| formula | symmetry | case | theory | remark | result | lab value |
|---|---|---|---|---|---|---|
| Mg3PBr3 | Pm-3m | - | PET-OMAD-S (machine-learned potential) | without LO-TO splitting | top optical phonon 250 cm-1 | - |
| SnCd4SiO8 | I-4, no. 82 | - | ωB97X | - | computed band gap 7.40 eV | - |
| MoGe | Cmcm, no. 63 | - | DFT-HSE06 | - | computed band gap 0.00 eV | - |
| Pb2NiZnY | I-4m2, no. 119 | - | DFT-PBEsol | - | lowest optical phonon at the zone centre (negative if imaginary) -61.62 cm⁻¹ | - |
| Hg3ZnSeTe3 | Pm | - | HSE03 | - | volume 32.3 Å³/atom | - |
| ordered ZnS0.5Se0.5 | I-42d, no. 122 | +0.5% isotropic strain within the (110) plane | DFT-HSE06 | - | volume 21.6 Å³/atom | - |
| Hg4SSeTe2 | I-42m | +1.2% uniaxial strain along [110] | PET-OMat-S+D3(BJ) (machine-learned potential) | - | energy relative to the unstrained cell 0.497 meV/atom; uniaxial stress, positive in tension 0.419 GPa | - |
| Ru2CaSb2 | I4/mmm, no. 139 | - | DFT-r2SCAN | - | density of states within about 0.2 eV of the Fermi level 0.329 states/eV per atom; Drude plasma energy (mean over directions) 3.618 eV; Drude plasma energy (in the basal plane) 3.211 eV; Drude plasma energy (along c) 4.320 eV; resistivity times mean free path, ρλ (mean over directions) 22.27 10⁻¹⁶ Ω m²; resistivity times mean free path, ρλ (in the basal plane) 26.87 10⁻¹⁶ Ω m² | - |
| CoRuTa | P63/mmc, no. 194 | - | SG4 | - | density of states within about 0.2 eV of the Fermi level 0.652 states/eV per atom | - |
| SbOF | P21, no. 4 | - | rVV10 | - | mean distance from the Sb site to its 3 nearest neighbours 2.080 Å | - |
| Ga4InAsSb4 | R3m, no. 160 | - | PET-OMat-S (machine-learned potential) | - | energy of formation -0.14 eV/atom | - |
| ZnSnTe2 | P3m1, no. 156 | - | rVV10 | without LO-TO splitting | top optical phonon 193 cm-1 | - |
| ZnMn2Au | I-4m2, no. 119 | - | DFT-r2SCAN | not the ground state | computed band gap 0.00 eV | - |
| InMg2N | R-3m, no. 166 | - | DFT-PBEsol | - | density of states within about 0.2 eV of the Fermi level 0.282 states/eV per atom; mean Fermi velocity 5.549 10⁵ m/s; Drude plasma energy (mean over directions) 5.031 eV; Drude plasma energy (in the basal plane) 5.963 eV; resistivity times mean free path, ρλ (mean over directions) 17.96 10⁻¹⁶ Ω m²; resistivity times mean free path, ρλ (in the basal plane) 13.70 10⁻¹⁶ Ω m² | - |
| ordered CdSe0.25Te0.75 | Cmmm, no. 65 | - | revTPSS | - | computed band gap 0.00 eV | - |
| GeTe2 | Fdd2, no. 43 | -3% isotropic strain within the (001) plane | PET-OMat-S+D3(BJ) (machine-learned potential) | - | energy relative to the unstrained cell 6.611 meV/atom; mean in-plane stress, positive in tension -1.012 GPa | - |
| Sn2Rh3IrTi2 | C222, no. 21 | - | PET-MAD-S 1.6 (machine-learned potential) | - | volume 15.6 Å³/atom | - |
| W2NbTaC2 | P3m1, no. 156 | - | DFT-r2SCAN | - | volume 13.1 Å³/atom | - |
| SnS2 | Pbcn, no. 60 | - | DFT-r2SCAN | without LO-TO splitting | top optical phonon 348 cm-1 | SnS2 (P-3m1): highest zone-centre phonon = 339 cm⁻¹ (single crystal, room-temperature far-infrared reflectivity) |
| Nb2Pb3O8 | R-3m, no. 166 | - | r²SCAN+rVV10 | - | hole mass (harmonic mean over directions) 0.928 m_e | - |
| BaAlBO3F2 | P63/m | - | r²SCAN+D4 | - | volume 12.0 Å³/atom | volume = 12.12 Å³/atom (diffraction) |
| IrMoZrTi | F-43m, no. 216 | - | rMS-RPBEl | - | volume 16.5 Å³/atom | - |
| W3Fe5 | R32, no. 155 | - | DFT-PBEsol | without LO-TO splitting | top optical phonon 312 cm-1 | - |
| Al2Cu2Ag | P3m1, no. 156 | - | PET-MAD-S 1.6 (machine-learned potential) | - | elastic constant C44 48.99 GPa; Poisson's ratio (Hill average) 0.284; longitudinal speed of sound in a polycrystal 5.296 km/s; transverse speed of sound in a polycrystal 2.907 km/s; elastic Debye temperature 391.2 K | - |